Ti₆O (space group P-31m); r2SCAN+rVV10; volume 15 Å³/atom; vs experiment: volume = 15.43 Å³/atom (diffraction)